Simulation summary

compound, symmetry, functional, V/N [Å³ per atom], lab value
AuCoSi2, Pmc21, GGA-PBE, 14.2, -
SnCo2V, Fm-3m, GGA-PBE, 13.6, volume 13.46 Å³/atom (diffraction)
ordered Ga0.8Al0.2As, Cm, GFN1-xTB (tight binding), 23.6, -
AlB3N2P2, Imm2, r²SCAN, 13.8, -
Pd2CaAs2, I4/mmm, PET-OMAD-S (machine-learned potential), 18.6, -
ordered W0.5Mo0.5GeSi, Amm2, PET-OMat-S (machine-learned potential), 14.5, -
t-zirconium oxide, -, r2SCAN+D3(BJ), 11.2, volume 11.16 Å³/atom (diffraction)
BVS4, I-4, GGA-PBEsol, 19.3, -
titanium orthosilicate, Cmmm, GGA-PBE, 9.3, -
LaLuO3, P21/m, GGA-PBE, 14.6, -
Mn2VSi, Fm-3m, GGA-PBEsol, 11.0, -
InGaSe2, P63mc, PET-OMAD-S+D3(BJ) (machine-learned potential), 25.1, -
Ga6As5N, P31m, PW91, 21.4, -
tetragonal tungsten disilicide, -, rev-vdW-DF2, 13.7, volume 13.48 Å³/atom (diffraction)
KCsSBr3I3, R3m, GGA-PBEsol, 35.2, -
ZrHf2N4, Fd-3m, revPBE, 13.6, -
PtNiCu2, Cm, GGA-PBEsol, 12.2, -
ordered W0.5Mo0.5Se2, Pmmn, PET-MAD-S 1.6+D3(BJ) (machine-learned potential), 20.8, -
Zn3Cd2MgO6, C2, GGA-PBE, 13.7, -
tin(II) sulfide, Pnma, MACE-MPA-0 (machine-learned potential), 26.1, volume 24.54 Å³/atom (diffraction)
CuLaNCl, R3m, GGA-PBE, 23.5, -
SbP, Aem2, PBE+D3(BJ), 24.0, -
ordered KBr0.75Cl0.25, Im-3m, PET-OMat-S (machine-learned potential), 31.9, -
NiPtSi, F-43m, MACE-MPA-0 (machine-learned potential), 14.1, -